Simulation summary

crystal, symmetry, case, functional, remark, result, measured
TiCoGe, P6₃/mmc, constrained to the MnCoGe lattice, PBEsol, -, magnetic moment 0.00 μB per atom, -
baddeleyite (ZrO₂), -, -, PET-MAD-S 1.6 (machine-learned potential), -, V/N 11.8 Å^3/atom, "volume 11.73 Å³/atom (298 K, diffraction)"
PtIrNi₂Al₄, Pmm2, -, MACE-MPA-0 (machine-learned potential), -, bulk modulus B0 194 GPa, -
TaWCo4, Cmmm, -, PBEsol, -, calculated density 13.48 g/cm3; average nearest-neighbor distance 2.522 Å; a-axis length 4.331 Å; b-axis lattice constant 7.891 Å; c-axis length 4.327 Å; average distance from the Co site to its 8 nearest neighbors 2.537 Å, -
Pt₃In₄, Cmmm, -, PBEsol, -, θD^el 231.0 K, -
ordered Li₀.₅Na₀.₅Cl, I4̄2d, -, r2SCAN, -, "lowest optical phonon frequency at Γ (imaginary shown as negative) 79.20 1/cm; average high-frequency dielectric constant 2.216; n_avg (long-wavelength limit, mean over directions) 1.488; linear birefringence (e-ray index minus o-ray index) 0.000", -
YNiZn₄, R3m, -, WC, -, "near-Fermi-level density of states (DOS, window half-width ≈ 0.2 eV) 0.539 states/eV per atom", -
Li2Cu2TiS4, I-42m, -, PET-MAD-S 1.6 (machine-learned potential), -, lowest optical phonon frequency at Γ (imaginary shown as negative) 83.92 1/cm; Tr(κL)/3 at room temperature 4.544 W/m-K; lattice thermal conductivity perpendicular to the c axis at room temperature 5.327 W/m-K; c-axis lattice thermal conductivity at room temperature 2.978 W/m-K; direction-averaged lattice contribution to the thermal conductivity at room temperature with every element isotopically pure 4.577 W/m-K, -
SiGe9, I-4m2, -0.8% uniaxial strain along [110], r²SCAN0, -, calculated band-gap energy 1.68 eV, -
Fe₆ZnGe, P4/mmm, "(001) biaxial strain, ε = +1.6%", r2SCAN, -, a-axis length 3.699 Å; c-axis length 7.068 Å; calculated density 8.123 g/cm3; average nearest-neighbor distance 2.556 Å; shortest Ge nearest-neighbour distance 2.561 Å; d_max from Ge to its first coordination shell 2.616 Å, -
ZrSn₂S₃Se₃, P3m1, -, rVV10, without LO-TO splitting, highest optical phonon frequency at Γ 314 1/cm, -
Ba₂AuCu, Fm3̄m, constrained to the Ca₂AuCu lattice, r2SCAN, -, average nearest-neighbor distance 3.092 Å; average distance from the Ba site to its 8 nearest neighbors 3.092 Å, -
WMoRhPt, Pmmm, -, r2SCAN, without LO-TO splitting, highest optical phonon frequency at Γ 214 1/cm, -
HfS₂Cl₂, P1̄, -, r²SCAN+D3(BJ), doubtful, electron band mass 2.67 m0, -
ErNbAl4, F-43m, -, PBEsol, -, V/N 17.4 Å^3/atom, -
La2AuZnSi2, P-6m2, -, PBEsol, -, elastic modulus C33 104.0 GPa; elastic modulus C44 48.85 GPa; unscreened plasma energy averaged over polarisation directions 2.970 eV; free-carrier plasma energy in the ab plane 3.528 eV; ρ0λ averaged over transport directions 16.28 10⁻¹⁶ Ω m²; in-plane ρ0 × λ (⊥ c) 11.91 10⁻¹⁶ Ω m², -
MgThN₂, Pmmn, -, HSE06, -, calculated band-gap energy 1.91 eV, -
Nb₂IrPt₅, I4/mmm, under uniaxial strain of -3% in the [100] direction, HSE12s, -, calculated band-gap energy 0.00 eV, -
cubic BaMoO₃, -, under uniaxial strain of -0.5% in the [001] direction, r2SCAN, -, lowest optical phonon frequency at Γ (imaginary shown as negative) 144.7 1/cm, -
MgGa₂GeN₄, Pmm2, -, r2SCAN, -, formation energy from the elements -0.61 eV/atom, -
Y₂NiGa, P4/mmm, -, PBEsol+DMFT, -, largest paramagnetic-state d-shell local moment at long times 0.103 μ_B; largest instantaneous d-electron local moment 1.024 μ_B; m*/m_band 1.134, -
Nb₃ZrS₅Te₃, P3m1, -, rVV10, -, "near-Fermi-level density of states (DOS, window half-width ≈ 0.4 eV) 0.624 states/eV per atom; G_Hill 22.95 GPa; Hill-averaged Young's modulus 57.76 GPa; elastic modulus C11 105.7 GPa; elastic modulus C12 29.39 GPa; elastic modulus C13 16.16 GPa", -
La₃AuGa₂, P4/mmm, -, PBEsol, -, V/N 25.5 Å^3/atom, -
Zr₃Pd₂Zn, P4mm, -, r²SCAN+D3(BJ), -, "near-Fermi-level density of states (DOS, window half-width ≈ 0.2 eV) 0.766 states/eV per atom", -